Calculated properties

- BaCu<sub>2</sub>S<sub>2</sub> [I4/mmm], +1.5% [110] uniaxial strain: r²SCAN calculated smallest direct gap 0.729 eV [observed: unstrained BaCu2S2 (α, Pnma): band gap = 2.3 eV]
- Li<sub>4</sub>NI [P4/nmm]: HSE06+D3(BJ) calculated smallest direct gap 1.150 eV, hole mass (harmonic mean over directions) 0.890 m_e
- Al<sub>2</sub>O<sub>3</sub> (aluminum oxide) [Pbcn]: GLLB-SC calculated smallest direct gap 9.094 eV [observed: Al2O3 (R-3c): band gap = 9.0 eV]
- Ca<sub>3</sub>Mg<sub>6</sub>Sb<sub>2</sub>PAs<sub>3</sub> [P31m]: GW (G0W0@r2SCAN) calculated smallest direct gap 2.528 eV
- InAl4NAs4 [Imm2]: r²SCAN calculated smallest direct gap 0.712 eV
- CaHfSiGeO<sub>7</sub> [P1]: TPSS calculated smallest direct gap 4.809 eV
- Li<sub>7</sub>TaO<sub>6</sub> [R3]: HSE06 calculated smallest direct gap 6.367 eV, hole mass (harmonic mean over directions) 1.145 m_e
- AgCd2InS4 [Cm]: SCAN calculated smallest direct gap 0.497 eV